Simulation summary

According to GGA-PBE, BaCaZr2O6 in Amm2 (lattice fixed to that of BaSrZr2O6) has a calculated minimum direct band gap of 3.695 eV.

According to GGA-PBEsol, CdS in P63mc (+1.5% uniaxial strain along [0001]) has a cell length a of 4.095 Å, a unit-cell parameter c of 27.26 Å, a density ρ of 4.848 g cm⁻³, a mean nearest-neighbor separation of 2.522 Å, a shortest S–X distance (X in the first shell) of 2.522 Å and a d_max from S to its first coordination shell of 2.529 Å. In experiments on unstrained CdS (phase not stated), the density is 4.82 g/cm³ (single crystal, hexagonal, class 6mm).

According to optB88-vdW, L12 ScPd3 has a volume of 16 Å³/atom. In the lab, it shows a volume of 15.63 Å³/atom (diffraction).

At the HSE06@PBE level, HfZrCl8 in P2 shows a calculated E_g of 5.2 eV.

According to GGA-PBE, lithium indate in P6_3/mmc (pressure: 4 GPa) has a volume of 13 Å³/atom.

According to GGA-PBEsol, Sc3In2N5 in R-3m (-2.4% uniaxial strain along [0001]) has a calculated minimum direct band gap of 1.918 eV.

According to HSE, rock salt rubidium chloride in Fm-3m (ε_biax = -3% in the (001) plane) has a calculated E_g of 6.4 eV. Measurements on unstrained RbCl (rock salt, Fm-3m) find a band gap of 8.5 eV (mostly low-temperature values).

At the r²SCAN level, SnGe4STe4 in R3m (remark: doubtful: it includes the strain energy of another functional's geometry) shows a ΔE_f of -0.1 eV atom⁻¹.

At the r²SCAN level, Ge2ZrSiO6 in Pmm2 shows a hole effective mass (harmonic mean over directions) of 0.625 m₀.

At the HSE06@PBE level, demicheleite-(Br) (BiSBr) in Pnma (+1.5% biaxial strain in the (100) plane) shows a calculated minimum direct band gap of 2.713 eV. In the lab, BiSBr (Pnma) shows a smallest direct gap of 1.97 eV (nanostructure, diffuse reflectance).

According to TASK, InGaAlP3 in P3m1 (ε_biax = +2% in the (0001) plane) has an electron band mass of 0.19 m₀.

At the GGA-PBEsol level, WV7N8 in P-3m1 shows a density ρ of 7.841 g cm⁻³, a mean nearest-neighbor separation of 2.055 Å, a cell length a of 5.470 Å, a unit-cell parameter c of 5.332 Å and a ⟨d_NN⟩ (V site, 6-fold coordination) of 2.062 Å.

At the PBE+rVV10L level, Sn3CdO4 in P4mm (remark: doubtful: it includes the strain energy of another functional's geometry) shows a ΔE_f of -1.2 eV atom⁻¹.

At the vdW-DF2 level, Ga5AlP5As in Cm (ε_biax = -0.5% in the (001) plane) (remark: doubtful) shows an electron band mass of 0.28 m₀.

According to PET-MAD-S 1.6+D3(BJ) (machine-learned potential), SnSiSSe3 in P3m1 has a ΔE_f of -0.4 eV atom⁻¹.

According to MACE-MPA-0 (machine-learned potential), NaLiTi2O4 in C2/m (ε_biax = +2% in the (001) plane) has an energy difference ΔE with respect to the unstrained lattice of 6.496 meV per atom and an avg. in-plane stress (+ = tension) of 4.877 GPa.

According to PET-OMat-S (machine-learned potential), Ca3Ag3AsP2 in P-62c has a volume of 21 Å³/atom.

At the r²SCAN level, carborundum in P3m1 shows a calculated E_g of 1.1 eV. Experimentally, SiC (4H, P63mc) has a band gap of 3.23 eV (approximate).

At the GGA-PBEsol level, Ba3PbNb2O9 in P6_3/mmc (ε_biax = +1% in the (0001) plane) shows a calculated E_g of 2.7 eV.

At the GGA-PBEsol level, CdZnSeTe in P3m1 (+0.8% uniaxial strain along [11-20]) shows an energy difference ΔE with respect to the unstrained lattice of 0.172 meV per atom and a tension-positive uniaxial stress of 0.326 GPa.

At the r²SCAN level, PbSiGe2 in P-4m2 shows an electronic density of states near the Fermi level (within about 0.4 eV) of 0.096 states/eV per atom.

At the MACE-MPA-0 (machine-learned potential) level, ZrTaSi in Ima2 shows a lowest zone-center optical phonon frequency (negative if imaginary) of 69.41 cm⁻¹.

According to GGA-PBEsol, Ca3NF3 in Pm-3m has a ΔE_f of -2.9 eV atom⁻¹.

According to GGA-PBEsol, magnesium monoxide in Fm-3m (+3% [111] uniaxial strain) has an electron band mass of 0.33 m₀.